wurtzite CdSe (P63mc) | PET-OMat-S (machine-learned potential) | cell volume per atom 29.9 A^3/atom; vs experiment: volume 28.05 Å³/atom (diffraction)
VAsO5 (Pmn21), -2.25% biaxial strain in the (001) plane | PET-OMat-S+D3(BJ) (machine-learned potential) | cell volume per atom 12.9 A^3/atom; vs experiment: unstrained VAsO5 (P21/c): volume 11.92 Å³/atom (298 K, diffraction)
MgHf2O5 (Cmcm), -2.4% uniaxial strain along [010] | r²SCAN | cell volume per atom 13.0 A^3/atom
ScVMnOs (F-43m, cubic) | r²SCAN (remark: doubtful) | cell volume per atom 15.3 A^3/atom
Mg3CdO4 (Pm-3m), at 3 GPa | LDA | cell volume per atom 10.2 A^3/atom
Na4SSe (P4/mmm, tetragonal), -2% biaxial strain in the (001) plane | PBEsol | cell volume per atom 23.6 A^3/atom
V3Pb (P63/mmc), +1% biaxial strain in the (0001) plane | PBEsol | cell volume per atom 15.9 A^3/atom; vs experiment: unstrained V3Pb (Pm-3n): volume 15.04 Å³/atom (diffraction)
GaAl2N3 (Immm), -0.8% uniaxial strain along [100] | LDA | cell volume per atom 8.4 A^3/atom
beta-brass (CuZn) | PBEsol | cell volume per atom 12.4 A^3/atom; vs experiment: volume 12.77 Å³/atom (diffraction)
YSc4Al2N7 (I4mm, tetragonal), -0.8% biaxial strain in the (100) plane | SevenNet-l3i5 (machine-learned potential) | cell volume per atom 11.3 A^3/atom
WMo2 (P-3m1, trigonal), +1.2% biaxial strain in the (0001) plane | PBEsol | cell volume per atom 15.7 A^3/atom
Mn6GeSi (P4/mmm) | PBE (remark: not the ground state) | cell volume per atom 11.8 A^3/atom